{"compound": "SrBi2ZrO6", "space_group": "R-3", "system": "with the lattice vectors of CaBi2ZrO6", "method": "DD-RSH-CAM", "calculated E_g^dir [eV]": 4.389}
{"compound": "krypton", "space_group": "P6_3/mmc", "system": "external pressure of 3 GPa", "method": "HSE06+D3", "calculated E_g^dir [eV]": 8.931, "lab value": "Kr (Fm-3m) at ambient pressure: band gap = 11.6 eV (exciton series limit in absorption and reflection)"}
{"compound": "InAl4PAs4", "space_group": "R3m", "method": "HISS", "calculated E_g^dir [eV]": 2.275}
{"compound": "GaAlN2", "space_group": "Pmmn", "system": "(100) biaxial strain, ε = -2%", "method": "HSE06 hybrid DFT", "calculated E_g^dir [eV]": 3.815}
{"compound": "Ba2GaNbO6", "space_group": "Fm-3m", "system": "(111) biaxial strain, ε = -3%", "method": "r2SCAN+D3(BJ)-ATM", "calculated E_g^dir [eV]": 3.781}
{"compound": "NaH3N3C3O3Cl", "space_group": "R3m", "system": "(0001) biaxial strain, ε = -2.25%", "method": "r2SCAN+D4", "calculated E_g^dir [eV]": 5.555}
{"compound": "RuPSe", "space_group": "P2_1/c", "system": "external pressure of 12 GPa", "method": "optPBE-vdW", "calculated E_g^dir [eV]": 0.872}
{"compound": "Zn4Sb2IBr", "space_group": "I-4", "method": "HSE06 hybrid DFT", "calculated E_g^dir [eV]": 1.916}
{"compound": "AgNCO", "space_group": "P2_1/m", "system": "ε_[100] = -4.5%, uniaxial", "method": "DFT-LDA", "remark": "doubtful: it relaxed to a cell whose proportions differ from the given one's by over 8%", "calculated E_g^dir [eV]": 3.322}
{"compound": "Sc2InGaN4", "space_group": "R-3m", "method": "r2SCAN meta-GGA", "calculated E_g^dir [eV]": 2.658}
{"compound": "Cs2Pd2PtSe4", "space_group": "Fmmm", "method": "r2SCAN meta-GGA", "calculated E_g^dir [eV]": 1.385}
{"compound": "Ga3AlPN3", "space_group": "Pm", "system": "ε_[100] = -1.6%, uniaxial", "method": "BLYP", "remark": "doubtful: the gap is so narrow that the bands may be crossed or inverted", "calculated E_g^dir [eV]": 0.104}
{"compound": "Ge3S5Se", "space_group": "Cm", "method": "r2SCAN meta-GGA", "calculated E_g^dir [eV]": 0.561}
{"compound": "GaAl2PAs2", "space_group": "I-4m2", "system": "ε_[001] = +1%, uniaxial", "method": "DD-r2SCANH", "calculated E_g^dir [eV]": 2.337}
{"compound": "InGaAlAs3", "space_group": "C222_1", "method": "DD-PBE0+SOC", "calculated E_g^dir [eV]": 1.014}
{"compound": "InAl4N5", "space_group": "R-3m", "system": "(0001) biaxial strain, ε = -0.8%", "method": "r2SCAN meta-GGA", "calculated E_g^dir [eV]": 3.852, "lab value": "Al0.8In0.2N (alloy, P63mc): band gap = 4.44 eV (film, in the basal plane, 300 K, spectroscopic ellipsometry)"}